Simulation summary

compound; space group; system; theory; result; observed
Pt2Al3 intermetallic; P-3m1; -; r2SCAN; "length of lattice vector a 4.209 Å; c lattice constant 5.195 Å"; a = 4.207, c = 5.173 Å (Ni2Al3 type, powder XRD with LaB6 standard)
Hf3Ti3C2N4; Cm; tin incorporated on the titanium sublattice (Sn_{Ti}) (next to 1 C and 5 N), substitution level 1/9; r2SCAN; "length of lattice vector a 10.45 Å; cell length b 3.152 Å; c lattice constant 8.939 Å; average distance from the impurity site to the 6 nearest atoms 2.225 Å; change in cell volume per atom 1.614 %"; -
MoVS4 (molybdenum vanadium sulfide); Pmmn; -; PBE+D3(BJ); "length of lattice vector a 3.141 Å; cell length b 11.72 Å; c lattice constant 5.454 Å; mass per unit volume 4.550 g/cc; average nearest-neighbor distance 2.350 Å; average interlayer distance d 5.862 Å"; -
SnGeSb2; R3m; -; PBEsol; "length of lattice vector a 4.846 Å; c lattice constant 18.48 Å"; -
Si7Ge; Cm; aluminum incorporated on the silicon sublattice (Al_{Si}) (site 5 of 7), Al doping level: 14.3%; r2SCAN; "length of lattice vector a 14.70 Å; cell length b 3.837 Å; c lattice constant 6.710 Å; average distance from the impurity site to the 4 nearest atoms 2.449 Å; change in cell volume per atom 3.268 %"; -
MoRu intermetallic; Pm-3m; -; PBE; "length of lattice vector a 3.111 Å; mass per unit volume 10.87 g/cc; average nearest-neighbor distance 2.694 Å; shortest interatomic distance d_min 2.694 Å"; -
CdIn2O4 (cadmium indium oxide); I41/amd; aluminum incorporated on the cadmium sublattice (Al_{Cd}), substitution level 1/4; PBEsol; "length of lattice vector a 6.440 Å; c lattice constant 9.190 Å; average distance from the impurity site to the 4 nearest atoms 1.866 Å; change in cell volume per atom -2.359 %"; -
WSiC2; P63mc; bismuth incorporated on the silicon sublattice (Bi_{Si}), Bi doping level: 12.5%; PBE; "length of lattice vector a 3.142 Å; c lattice constant 11.43 Å; average distance from the impurity site to the 4 nearest atoms 2.284 Å; change in cell volume per atom 3.617 %"; -
cubic KMnF3; -; copper incorporated on the manganese sublattice (Cu_{Mn}), substitution level 1/8; PBEsol; "length of lattice vector a 4.159 Å; average distance from the impurity site to the 6 nearest atoms 2.117 Å; change in cell volume per atom -1.641 %"; -
Pb4SSeTe2; Fmmm; chlorine incorporated on the sulfur sublattice (Cl_{S}), Cl doping level: 12.5%; PBE; "length of lattice vector a 8.954 Å; cell length b 12.81 Å; c lattice constant 17.93 Å; average distance from the impurity site to the 6 nearest atoms 3.289 Å; change in cell volume per atom 0.578 %"; -
beta-Si3N4; -; sulfur incorporated on the nitrogen sublattice (S_{N}) (site 1 of 2), substitution level 1/16; PBE; "length of lattice vector a 7.780 Å; c lattice constant 2.978 Å; average distance from the impurity site to the 3 nearest atoms 2.146 Å; change in cell volume per atom 4.989 %"; -
VOBr; -; ultrathin sheet; PBEsol; "length of lattice vector a 3.363 Å; cell length b 3.835 Å; vertical height h between the lowest and highest atoms 5.237 Å"; -
bcc In; -; silver at a substitutional site (Ag_{In}), substitution level 1/32; PBE; "length of lattice vector a 3.800 Å; average distance from the impurity site to the 8 nearest atoms 3.111 Å; change in cell volume per atom -1.386 %"; -
Pb2SSe; Pmn21; -; PBEsol; "length of lattice vector a 4.237 Å; cell length b 12.01 Å; c lattice constant 4.243 Å; mass per unit volume 8.080 g/cc; average nearest-neighbor distance 2.947 Å; shortest interatomic distance d_min 2.922 Å"; -
ThRu2B2 (thorium ruthenium boride); Fddd; iron incorporated on the ruthenium sublattice (Fe_{Ru}), Fe doping level: 12.5%; r2SCAN; "length of lattice vector a 6.452 Å; cell length b 8.982 Å; c lattice constant 10.07 Å; average distance from the impurity site to the 4 nearest atoms 2.014 Å; change in cell volume per atom -1.850 %"; -
SrTiO3 (strontium titanium oxide); Pm; indium incorporated on the titanium sublattice (In_{Ti}), substitution level 1/6; PBEsol; "length of lattice vector a 3.923 Å; cell length b 3.941 Å; c lattice constant 3.953 Å; average distance from the impurity site to the 6 nearest atoms 2.099 Å; change in cell volume per atom 3.544 %"; -
HfGeZrTiO8; Pm; nitrogen incorporated on the oxygen sublattice (N_{O}) (next to 1 Hf and 2 Ti), N doping level: 6.25%; PBEsol; "length of lattice vector a 4.682 Å; cell length b 3.099 Å; c lattice constant 9.390 Å; average distance from the impurity site to the 3 nearest atoms 2.053 Å; change in cell volume per atom 0.745 %"; -
Ba2LaNbO6 (barium lanthanum niobium oxide); C2/m; -; r2SCAN; "length of lattice vector a 10.53 Å; cell length b 6.092 Å; c lattice constant 6.171 Å"; -
pyrite-type PdAs2; -; antimony incorporated on the arsenic sublattice (Sb_{As}), substitution level 1/16; PBE; "length of lattice vector a 6.109 Å; average distance from the impurity site to the 4 nearest atoms 2.621 Å; change in cell volume per atom 1.661 %"; -
MgCdZn2O4 (magnesium cadmium zinc oxide); Pm; indium incorporated on the zinc sublattice (In_{Zn}) (site 2 of 2), In doping level: 12.5%; PBEsol; "length of lattice vector a 5.424 Å; cell length b 3.337 Å; c lattice constant 5.826 Å; average distance from the impurity site to the 4 nearest atoms 2.084 Å; change in cell volume per atom 2.429 %"; -
AgScS2 (silver scandium sulfide); R3m; -; PBE; "length of lattice vector a 3.766 Å; c lattice constant 20.63 Å; mass per unit volume 4.264 g/cc; average nearest-neighbor distance 2.519 Å; shortest interatomic distance d_min 2.434 Å"; -
AgCu2Al intermetallic; Cmmm; -; PBE; "length of lattice vector a 5.581 Å; cell length b 7.026 Å; c lattice constant 2.896 Å"; -
SnSi2 (tin silicide); I4/mmm; -; PBEsol; "length of lattice vector a 3.314 Å; c lattice constant 10.24 Å"; -
Mo; -; -; PBE; "length of lattice vector a 3.160 Å; mass per unit volume 10.10 g/cc; average nearest-neighbor distance 2.737 Å; shortest interatomic distance d_min 2.737 Å"; a = 3.14 Å (bcc, 298 K), density 10.2 g/cm³ (bcc, 298 K)
Si8CGe7; Amm2; arsenic incorporated on the germanium sublattice (As_{Ge}) (site 2 of 4), As doping level: 14.3%; r2SCAN; "length of lattice vector a 3.888 Å; cell length b 15.17 Å; c lattice constant 10.62 Å; average distance from the impurity site to the 4 nearest atoms 2.394 Å; change in cell volume per atom -0.263 %"; -
α-GeSe; -; aluminum incorporated on the germanium sublattice (Al_{Ge}), Al doping level: 12.5%; rev-vdW-DF2; "length of lattice vector a 10.51 Å; cell length b 3.807 Å; c lattice constant 4.666 Å; average distance from the impurity site to the 3 nearest atoms 2.547 Å; change in cell volume per atom -1.079 %"; -
PtS2 (platinum sulfide); P-3m1; -; PBE+D3(BJ); "length of lattice vector a 3.579 Å; c lattice constant 4.670 Å; mass per unit volume 8.309 g/cc; average nearest-neighbor distance 2.392 Å; average interlayer distance d 4.670 Å"; a = 3.537 Å (CdI2 type), density 7.66 g/cm³ (hexagonal, powder)
K2PtH6; Fm-3m; -; PBE; length of lattice vector a 8.173 Å; -
SnGeSeTe; R3m; -; PBE; "length of lattice vector a 4.248 Å; c lattice constant 21.75 Å; mass per unit volume 5.831 g/cc; average nearest-neighbor distance 2.871 Å; shortest interatomic distance d_min 2.868 Å"; -
FeNiCl4 (iron nickel chloride); C2/m; -; rev-vdW-DF2; "length of lattice vector a 11.63 Å; cell length b 3.469 Å; c lattice constant 6.057 Å; mass per unit volume 3.539 g/cc; average nearest-neighbor distance 2.407 Å; β angle of the conventional unit cell 100.2 deg"; -
In2PAs; P3m1; -; PBE; "length of lattice vector a 4.276 Å; c lattice constant 7.029 Å; mass per unit volume 5.007 g/cc; average nearest-neighbor distance 2.604 Å; shortest interatomic distance d_min 2.586 Å"; -
CuAl3 intermetallic; C2/m; tin incorporated on the aluminum sublattice (Sn_{Al}) (next to 9 Al and 3 Cu), substitution level 1/27; PBEsol; "length of lattice vector a 4.980 Å; cell length b 2.875 Å; c lattice constant 8.634 Å; average distance from the impurity site to the 12 nearest atoms 2.896 Å; change in cell volume per atom 2.496 %"; -